With PBE+D3(BJ), we obtain for a 2D form of PtSe2 (platinum(IV) selenide) a conduction band minimum below the vacuum level of 4.32 eV.
Calculations on hexagonal TaMoS4 (tantalum molybdenum sulfide) (space group P-6m2) with optB88-vdW (remark: doubtful: it includes the strain energy of another functional's geometry) yield a formation energy from the elements of -1.13 eV/atom.
With DFT-PBEsol, we obtain for tetragonal Ca2AsH (space group P4/mmm) an a-axis length of 4.709 Å, a c of 3.842 Å, a density of 3.042 g/cm³, an average nearest-neighbour interatomic distance of 2.525 Å and an average bond length from Ca to its 2 closest atoms of 2.354 Å.
With rev-vdW-DF2, we obtain for a 2D form of MoTe2 (molybdenum(IV) telluride) (2L, parallel orientation, Te eclipsing Te) an ionization potential (IP) of 5.11 eV.
Calculations on L12 Ni3Pt with SCAN (remark: doubtful: it includes the strain energy of another functional's geometry) yield a formation energy from the elements of -0.13 eV/atom.
With DFT-PBEsol, we obtain for trigonal ZrTiCl2F2 (space group P-3m1) (superlattice period 2 + 2) (remark: doubtful: it includes the strain energy of another functional's geometry) a formation energy from the elements of -1.88 eV/atom.
With DFT-PBEsol, we obtain for L21 Cu2MnIn a formation energy from the elements of 0.09 eV/atom.
With PBE+D3(BJ), we obtain for orthorhombic KInOSe (space group Pmm2) a formation energy from the elements of -1.09 eV/atom.
Calculations on a 2D form of CdF2 (cadmium difluoride) (bilayer, 180° twist, F on top of F) with PBE+D3(BJ) yield an ionization potential (IP) of 8.85 eV.
With DFT (LDA), we obtain for orthorhombic PtNiGe2 (platinum nickel germanide) (space group Pmn2_1) an average volume per atom of 14.4 A^3/atom.
Calculations on monoclinic Li2Mg2BiAs (lithium magnesium bismuth arsenide) (space group P2_1/m) (superlattice period 2 + 2) with DFT-PBEsol yield a formation energy from the elements of -0.53 eV/atom.
With DFT-r2SCAN, we obtain for tetragonal Ru4Zn2SnGe (ruthenium zinc tin germanide) (space group P4/mmm) (superlattice period 3 + 3) a density of states within about 0.4 eV of the Fermi energy of 0.902 states/eV per atom.
With DFT-PBE, we obtain for tetragonal intermetallic TiNbCu2Al4 (space group P-4m2) a density of 5.144 g/cm³, an average nearest-neighbour interatomic distance of 2.684 Å, an a-axis length of 3.795 Å, a c of 8.425 Å and an average bond length from Cu to its 12 closest atoms of 2.785 Å.
With DFT-PBEsol, we obtain for monoclinic HfTiTaNbN4 (space group P2) (superlattice period 2 + 2) a formation energy from the elements of -1.57 eV/atom.
With MACE-MPA-0 (machine-learned potential), we obtain for orthorhombic intermetallic PdAuBi8 (space group C222) a ΘD (elastic) of 97.46 K.
With r2SCAN+rVV10, we obtain for monoclinic HfZrTi2Si2Ge2 (space group Pm) (superlattice period 1 + 1) (remark: doubtful: it includes the strain energy of another functional's geometry) a formation energy from the elements of -0.79 eV/atom.
With DFT-PBEsol, we obtain for tetragonal MgLaScO4 (magnesium lanthanum scandium oxide) (space group I4mm) (superlattice period 1 + 1) an electron effective mass of 0.63 m_e.
Calculations on a 2D form of SnS2 (stannic sulfide) (parallel-stacked bilayer with S directly above non-interfacial S) with PBE+D3(BJ) yield an interlayer binding energy Eb of the two sheets of 0.306 J/m².
Calculations on monoclinic RuPtNi2Si2Ge2 (space group Pm) (superlattice period 1 + 1) with DFT-PBE yield a calculated energy band gap of 0.00 eV.
Measurements on GaN (P63mc) find a volume of 11.52 Å³/atom (diffraction). With PET-OMat-S (machine-learned potential), we obtain for hexagonal GaN (gallium mononitride) (space group P6_3/mmc) an average volume per atom of 11.6 A^3/atom.
Calculations on rock-salt HfC (space group Fm-3m) with DFT-PBEsol yield a density of states within about 0.4 eV of the Fermi energy of 0.150 states/eV per atom.
Calculations on monoclinic ordered Sn0.5Si0.25Ge0.25 (space group P2/c) (superlattice period 2 + 2) with PET-OMAD-S (machine-learned potential) yield a formation energy from the elements of 0.16 eV/atom.
Calculations on tetragonal NaLiBi2Te4 (sodium lithium bismuth telluride) (space group I-4m2) (superlattice period 1 + 1) with PET-OMat-S (machine-learned potential) yield a formation energy from the elements of -0.48 eV/atom.
Calculations on a sheet of TaS2 (two layers, parallel, S over S) with optB88-vdW yield a work function Φ of 6.10 eV.
With Stillinger-Weber (force field), we obtain for trigonal Hg4TeSSe2 (space group P3m1) (superlattice period 1 + 1) an elastic stiffness constant C44 of 16.50 GPa, a Hill-averaged Poisson ratio of 0.348, a vL (polycrystal) of 3.013 km s⁻¹, a transverse elastic wave velocity in the polycrystal of 1.455 km s⁻¹ and a ΘD (elastic) of 159.3 K.
With PBE+D3(BJ), we obtain for a sheet of MgI2 (two layers, turned 180°, I over I) a calculated direct band gap of 3.945 eV.
Calculations on hexagonal TiMoSe2S2 (space group P-6m2) (superlattice period 2 + 2) with PBE+D3(BJ) yield a density of 5.330 g/cm³, an average nearest-neighbour interatomic distance of 2.474 Å, an a-axis length of 3.273 Å, a c of 12.29 Å, an average bond length from S to its 3 closest atoms of 2.428 Å and an average bond length from Se to its 3 closest atoms of 2.521 Å.
Calculations on CoNiSi2Ge2 (space group R3m) (4 + 4 superlattice) with DFT-PBE yield a density of states within about 0.4 eV of the Fermi energy of 0.273 states/eV per atom.
Calculations on Ga3AlAs4 (space group Amm2) with DFT-PBEsol yield a formation energy from the elements of -0.34 eV/atom.
Experiment gives GaAs (F-43m) a volume of 22.59 Å³/atom (diffraction). Calculations on GaAs (gallium monoarsenide) with GFN1-xTB (tight binding) yield an average volume per atom of 24.1 A^3/atom.
Calculations on orthorhombic intermetallic MoNiCuIr (space group Pmmm) with DFT-PBE yield a density of states within about 0.4 eV of the Fermi energy of 1.099 states/eV per atom and a maximum zone-centre vibrational frequency of the computational cell of 243.9 cm^-1.
Calculations on orthorhombic HfNbVTiSi8 (space group Amm2) (superlattice period 2 + 2) with SevenNet-l3i5 (machine-learned potential) yield a bulk modulus B of 158 GPa.